Calculated properties

Q: What does DFT-PBEsol give for hexagonal titanium ruthenium silicide TiRuSi (P-62m, #189)?
A: The volume is 14.0 Å³/atom.
Experimentally, TiRuSi (Ima2) has a volume of 14.16 Å³/atom (diffraction).

Task: estimate the DFT (r2SCAN) result for trigonal barium scandium iridium oxide Ba3Sc2IrO9 (P-3m1, #164).
Answer: energy of formation -2.82 eV/atom

Task: estimate the DFT (r2SCAN) result for monoclinic sodium silver scandium sulfide NaAg3Sc4S8 (C2, #5).
Answer: energy of formation -1.57 eV/atom

Task: estimate the G₀W₀@r2SCAN result for orthorhombic rubidium calcium iodide RbCaI3 (Pnma, #62) (gap: G0W0).
Answer: calculated least direct gap by G0W0, before the exciton 6.10 eV